{"compound": "SrLiAs", "space_group": "#194", "measured": "SrLiAs (Pnma): volume 23.13 Å³/atom (295 K, diffraction)", "method": "r2SCAN+rVV10", "cell volume per atom [A^3/atom]": 24}
{"compound": "V₆Mo", "space_group": "#148", "system": "biaxially strained by +3% in the (0001) plane", "method": "DFT-r2SCAN", "remark": "without LO-TO splitting", "highest-frequency Γ mode without LO–TO splitting [cm⁻¹]": 249}
{"compound": "Ag₂CdSiSeTe₃", "space_group": "#8", "method": "DFT-r2SCAN", "cell volume per atom [A^3/atom]": 30}
{"compound": "Cs₂K₂OIBr", "space_group": "#107", "method": "DFT-PBEsol", "E_f [eV/atom]": -1.5}
{"compound": "MgY2Te4", "space_group": "R-3m", "method": "r2SCAN+rVV10+SOC", "harmonic mean of the directional hole effective masses [m₀]": 0.581}
{"compound": "MgZn3Se2Te2", "space_group": "Pm", "system": "on the lattice of CdZn3Se2Te2", "method": "DFT-HSE06", "lowest zone-center optical phonon frequency (negative if imaginary) [cm⁻¹]": 47.17}
{"compound": "TiTa₂Sb", "space_group": "#131", "method": "DFT-r2SCAN", "cell volume per atom [A^3/atom]": 18}
{"compound": "BaAg₂SnO₄", "space_group": "#23", "method": "DFT-PBEsol", "remark": "without LO-TO splitting", "highest-frequency Γ mode without LO–TO splitting [cm⁻¹]": 567}
{"compound": "PbHfO₃ (lead hafnium oxide)", "space_group": "#11", "measured": "PbHfO3 (Pbam): volume 13.97 Å³/atom (diffraction)", "method": "DFT-PBEsol", "cell volume per atom [A^3/atom]": 15}
{"compound": "1T-SiTe2", "space_group": "P-3m1", "method": "r2SCAN+D3(BJ)", "cell volume per atom [A^3/atom]": 28}
{"compound": "Hf₂Mo₂C₃", "space_group": "#139", "method": "PBEsol+DMFT", "largest long-lived d-shell local moment in the paramagnetic state [μ_B]": 0.116, "max. instantaneous d moment [μ_B]": 1.758, "quasiparticle mass enhancement": 1.104}
{"compound": "CuNbVO₆", "space_group": "#1", "method": "DFT-r2SCAN", "magnetic moment per atom [μ_B/atom]": 0.1}
{"compound": "BaCa", "space_group": "#221", "method": "DFT-r2SCAN", "DOS within ~0.2 eV of E_F [states/eV per atom]": 1.694, "average v_F [10⁵ m/s]": 2.450, "VRH shear modulus G [GPa]": 4.03, "Hill-averaged Young's modulus [GPa]": 10.81, "elastic modulus C11 [GPa]": 12.16, "elastic modulus C12 [GPa]": 10.97}
{"compound": "Ni₃AgN", "space_group": "#221", "method": "DFT-HSE06", "remark": "without LO-TO splitting", "highest-frequency Γ mode without LO–TO splitting [cm⁻¹]": 540}
{"compound": "CaInLiS₃", "space_group": "#12", "method": "GAM", "CBM effective mass [m₀]": 1.00}
{"compound": "TiPt₂Ni", "space_group": "#119", "method": "DFT-PBEsol", "in-plane ρλ product [10⁻¹⁶ Ω m²]": 17.74, "ρ_0λ along c [10⁻¹⁶ Ω m²]": 12.78}
{"compound": "CaAlInO₄", "space_group": "#11", "method": "optB86b-vdW", "remark": "doubtful", "harmonic mean of the directional hole effective masses [m₀]": 2.320}
{"compound": "FeCo₂Sn₄", "space_group": "#139", "method": "MACE-MPA-0 (machine-learned potential)", "E_f [eV/atom]": 0.2}
{"compound": "BaAl₂Si₂", "space_group": "#164", "method": "HISS+SOC", "DOS within ~0.2 eV of E_F [states/eV per atom]": 0.041}
{"compound": "Rh₂CdMg₃", "space_group": "#65", "method": "r2SCAN+D3(BJ)", "cell volume per atom [A^3/atom]": 16}
{"compound": "Hf2ZnCu", "space_group": "P4/mmm", "method": "DFT-PBEsol", "remark": "without LO-TO splitting", "highest-frequency Γ mode without LO–TO splitting [cm⁻¹]": 170}
{"compound": "Ca₃Mn₂O₅", "space_group": "#71", "method": "LDA+SOC", "DOS within ~0.2 eV of E_F [states/eV per atom]": 0.201, "highest spin moment of any atom [μ_B]": 2.938, "largest absolute orbital contribution to an atom's magnetic moment [μ_B]": 0.030}
{"compound": "Li2CdCl2Br2", "space_group": "Cmmm", "method": "r2SCAN+D4", "calculated E_g^dir [eV]": 3.891}
{"compound": "Na3Ba3AsSb2", "space_group": "P-62m", "method": "DFT-r2SCAN", "lowest zone-center optical phonon frequency (negative if imaginary) [cm⁻¹]": 67.92}
{"compound": "Ta₂WAl₃", "space_group": "#166", "method": "DFT-HSE06", "lowest zone-center optical phonon frequency (negative if imaginary) [cm⁻¹]": 87.80}
{"compound": "AgLa₂Y", "space_group": "#123", "method": "DFT-r2SCAN", "remark": "without LO-TO splitting", "highest-frequency Γ mode without LO–TO splitting [cm⁻¹]": 135}
{"compound": "HfTaGa", "space_group": "#129", "method": "optB88-vdW", "calculated E_g [eV]": 0.0}
{"compound": "SrAlPd₂Ga", "space_group": "#119", "method": "PET-OMAD-S (machine-learned potential)", "bulk elastic modulus [GPa]": 78}
{"compound": "VTi₂SiC₄", "space_group": "#156", "system": "-1.5% [112̄0] uniaxial strain, lateral dimensions fixed", "method": "PET-OMat-S (machine-learned potential)", "lowest zone-center optical phonon frequency (negative if imaginary) [cm⁻¹]": 90.72}
{"compound": "Ti₃InO", "space_group": "#65", "method": "MACE-MPA-0 (machine-learned potential)", "bulk elastic modulus [GPa]": 113}
{"compound": "L10 NiFe", "space_group": "#123", "system": "+3% [100] uniaxial strain", "measured": "unstrained NiFe (P4/mmm): volume 11.49 Å³/atom (diffraction)", "method": "TPSS", "cell volume per atom [A^3/atom]": 11}
{"compound": "BaSrAg2Zn2", "space_group": "P-3m1", "method": "DFT-r2SCAN", "electron-phonon resistivity at 300 K [μΩ·cm]": 22}